Simulation summary

crystal & symmetry & theory & result & expt. \\
\hline
Hf2Ti3Ni2Os3 & Cmcm & r2SCAN & ΔEf -0.6 eV per atom & - \\
GdMg2Pd & Cmcm & PBE & ΔEf -0.5 eV per atom & - \\
TlBi2O4Br & Pba2 & r2SCAN+rVV10 & ΔEf -1.0 eV per atom & - \\
Rb2RuCl4F2 & C2/m & r2SCAN+rVV10 & computed direct band gap 0.81 eV & - \\
La3Sn2Si & Cmcm & r2SCAN & V/N 30 Å3/atom & - \\
Ra3BiO3Br3 & Pnma & r2SCAN+rVV10 & V/N 29 Å3/atom & - \\
Rh2Pd3In6 & P4/mmm & PBE & net magnetization 0.0 μB per atom & - \\
GeO2 & Cmc2_1 & r2SCAN & V/N 21 Å3/atom & GeO2 (P42/mnm): volume 9.26 Å³/atom (diffraction) \\